First-principles data

According to DFT-r2SCAN, Bi$_{6}$O$_{12}$Te (R-3, #148) has a volume of 15.7 Å³ per atom.
At the r2SCAN+rVV10 level, Ca$_{2}$Nb$_{2}$O$_{7}$ (Fd-3m, #227) shows a formation energy of -3.22 eV per atom. Experiment gives Ca2Nb2O7 (P21) a formation enthalpy of -3346 kJ/mol (298.15 K).
At the r2SCAN+rVV10 level, Co(ClO4)2 (R-3) shows a formation energy of -0.20 eV per atom.
At the DFT-r2SCAN level, Ba$_{5}$O$_{2}$Sb$_{2}$ (C2/m, #12) shows a volume of 39.9 Å³ per atom.
At the the study of a defect (r2SCAN, against HSE06's band edges) level, B on Si's site in MgZnSi2As4 (I-4) shows a dopant's formation energy in mid-gap of 0.95 eV.
According to r2SCAN+rVV10, a (0001)-oriented Cr$_{3}$O$_{8}$Zn$_{3}$ surface (R-3m, #166) has a surface energy of 1.46 J/m².
According to DFT-r2SCAN, SSeSi (P2$_{1}$/c, #14) has a formation energy of -0.64 eV per atom.
According to DFT-r2SCAN, AlB2-type Ni$_{2}$Th has a volume of 18.1 Å³ per atom. Experimentally, Ni2Th (P6/mmm) has a volume of 17.50 Å³/atom (diffraction).
At the DFT-r2SCAN level, Hf2PtCu (P21/m) shows a root-mean-square Fermi velocity of 3.34 10⁵ m/s, a plasma frequency along a of 2.58 eV, a plasma frequency along b of 3.49 eV and a plasma frequency along c of 2.99 eV.
At the DFT-r2SCAN level, Ca$_{2}$HfO$_{4}$ (Pbam, #55) shows a depth of the self-trapped electron's level of 0.79 eV and an electron self-trapping energy of 0.07 eV.
According to DFT-r2SCAN, C$_{4}$Ti$_{2}$VZr (Cmmm, #65) has a density of 5.64 g/cm³, an energy above competing phases of 74 meV/atom, a cohesive energy of 7.09 eV/atom and a states at Fermi level of 0.30 per eV per atom.
According to DFT-r2SCAN, the (1-10) surface of Ag4Hg3Sn2Se9 (P1) (remark: perhaps lowered by a distortion) has a surface energy of 0.27 J/m².